We ran DFT (r2SCAN) on Hf2N [Pnnm, orthorhombic] and found that its mean atomic volume is 15.3 Å³ per atom.
When TaNb2Co2Mo [Cmmm] is calculated with SG4, the mean atomic volume is 14.6 Å³ per atom.
We ran PET-MAD-S 1.6+D3(BJ) (machine-learned potential) on 3R-MoS2 (-2% uniaxial deformation along [1-100]) and found that its mean atomic volume is 17.6 Å³ per atom. Experimentally, unstrained MoS2 (R3m) has a volume of 17.61 Å³/atom (diffraction).
We ran r2SCAN+SOC on Fr2AsIBr4 [I4mm, tetragonal] and found that its mean atomic volume is 43.8 Å³ per atom.